DFT results

Zr3Ag3Zn2 [Pmm2]
functional: PET-OMat-S (machine-learned potential)
lowest optical phonon at the zone centre (negative if imaginary): -51.67 cm⁻¹

C (carbon) [No. 227]
functional: PBEsol0
calculated smallest direct gap: 7.786 eV
experiment: smallest direct gap 7.12 eV (diamond, onset of direct absorption, natural diamond, optical absorption)

GeInSb3Te7 [No. 156], on the lattice of GeBiSb3Te7
functional: rev-vdW-DF2
mean distance to the nearest neighbour: 3.019 Å
mean distance from the In site to its 6 nearest neighbours: 3.046 Å

zinc-blende cadmium(II) sulfide
functional: PBE+D3(BJ)
volume: 25 Å³ per atom
experiment: volume 24.81 Å³/atom (diffraction)

Sb2Se2Te, nanosheet
functional: DFT (PBE)
lattice constant a: 4.140 Å
mean distance to the nearest neighbour: 2.926 Å
height between the outermost atoms: 6.994 Å
shortest distance from Te to its first shell of neighbours: 2.983 Å
longest distance from Te to its first shell of neighbours: 2.983 Å

TaNbCo4 [P-3m1], +1% biaxial strain in the (0001) plane
functional: DFT (PBE)
density of states within about 0.4 eV of the Fermi level: 1.473 states/eV per atom
spin polarisation near the Fermi level: -10.41 %
largest spin moment on one atom: 0.994 μB
energy relative to the unstrained cell: 2.444 meV/atom
mean in-plane stress, positive in tension: 3.806 GPa

In6P5As [No. 156]
functional: vdW-DF-C09
volume: 26 Å³ per atom

Al2Ga3P5 [No. 119]
functional: DFT (PBE)
density: 3.328 g/cm³
mean distance to the nearest neighbour: 2.382 Å
lattice constant a: 3.894 Å
lattice constant c: 27.50 Å
mean distance from the Al site to its 4 nearest neighbours: 2.382 Å

Hf4Mo2CN5 [No. 164]
functional: DFT (PBEsol)
volume: 11 Å³ per atom

MgSnSi2O7 [No. 5]
functional: rigid-ion Morse (force field)
volume: 12 Å³ per atom

elpasolite Cs2LiYCl6 [Fm-3m]
functional: DFT (PBEsol)
remark: doubtful
hole mass (harmonic mean over directions): 1.471 m_e

Zr4CrC2N3 [No. 139]
functional: r2SCAN meta-GGA
volume: 12 Å³ per atom